{"compound": "chalcopyrite CuAlSe2", "system": "(100) plane strained biaxially by +1.5%", "experiment": "unstrained CuAlSe2 (I-42d): volume 21.54 Å³/atom (diffraction)", "method": "MS-B86bl", "volume [Å³ per atom]": 22.2}
{"compound": "Ag4Co", "space_group": "Ibam", "system": "+1.5% uniaxial strain along [100]", "method": "GGA-PBEsol", "volume [Å³ per atom]": 15.9}
{"compound": "LaCuGe", "space_group": "#187", "system": "(0001) plane strained biaxially by +1.5%", "method": "r²SCAN", "volume [Å³ per atom]": 22.5}
{"compound": "C16H12N8Te2", "space_group": "P-1", "method": "PET-OMat-S+D3(BJ) (machine-learned potential)", "volume [Å³ per atom]": 11.1}